We ran DFT-HSE06 on Fe5Pt4Ni (P4/mmm) (uniaxial strain ∥ [001]: -0.75%) and found that its calculated Eg is 0.0 eV. When Sr2La2CuW2O12 (R-3m) is calculated with PBEsol+DMFT, the calculated Eg is 2.8 eV. We ran DFT-HSE06 on In6N5As (P31m) (uniaxial strain ∥ [11-20]: -1.6%) and found that its calculated Eg is 0.3 eV. We ran LAK on β-PbO (Pbcm) and found that its calculated Eg is 2.5 eV. Measurements on it find a band gap of 2.7 eV (at an unstated temperature). When ordered Ba0.5Sr0.5TaO3 (P4/mmm) is calculated with r²SCAN+rVV10, the calculated Eg is 0.0 eV. We ran DFT-HSE06 on Sr2RhZnN (P4/mmm) and found that its calculated Eg is 0.0 eV. We ran DFT-PBEsol on RuAsSe (P2_1) (+3% isotropic strain within the (001) plane) and found that its calculated Eg is 0.7 eV. When InSe (I4/mmm) (+1% isotropic strain within the (001) plane) is calculated with DFT-HSE06 (remark: doubtful), the calculated Eg is 0.3 eV. In experiments on unstrained InSe (phase not stated), the band gap is 1.2 eV (direct, bulk). When NbMoCu3Al3 (Pmm2) (+2.4% [001] uniaxial strain, lateral dimensions fixed) is calculated with DFT-HSE06, the calculated Eg is 0.0 eV. When orthorhombic BiFeO3 (2 GPa) is calculated with PBEsol+DMFT (remark: not the ground state), the calculated Eg is 3.2 eV. When LiZrNiIn (P4/nmm) is calculated with DFT-HSE06, the calculated Eg is 0.0 eV. When Ni3Zn2PtCu9 (Cm) is calculated with DFT-HSE06, the calculated Eg is 0.0 eV. When Mg2NiLi (Fm-3m) is calculated with DFT-HSE06, the calculated Eg is 0.0 eV. We ran ωB97X on Pb2GaO3Br (P4/nmm) (9 GPa) and found that its calculated Eg is 6.8 eV. We ran DFT-r2SCAN on Mg2V3O8 (C2/m) (-3% biaxial strain in the (001) plane) and found that its calculated Eg is 0.5 eV. We ran DFT-HSE06 on Ta5VCr2 (I4/mmm) and found that its calculated Eg is 0.0 eV. We ran DD-r²SCANH on CsMgIrCl6 (P312) and found that its calculated Eg is 5.7 eV. We ran DFT-r2SCAN on Pb3Nb2ZrO9 (P-3m1) and found that its calculated Eg is 0.0 eV. We ran HSEsol on Ir2BC (P-6m2) and found that its calculated Eg is 0.0 eV. We ran DFT-r2SCAN on Na2SiAsP (Ima2) and found that its calculated Eg is 1.1 eV. When ordered Bi2Te2Se0.5S0.5 (P2/m) is calculated with HSE06+D3, the calculated Eg is 0.7 eV. When C8H4Cr2S8P2 (Cmce) is calculated with LDA+U, the calculated Eg is 1.2 eV. When BaPb4S5 (Immm) (on the lattice of BaPb4Se5) is calculated with DFT-HSE06, the calculated Eg is 1.8 eV. When NaTaO3 (Fd-3m) is calculated with HSE06@PBE, the calculated Eg is 4.3 eV. When NaTaO3 (perovskite, Pnma) is measured, the band gap is 4.0 eV (powder, solid-state synthesis at 850 °C).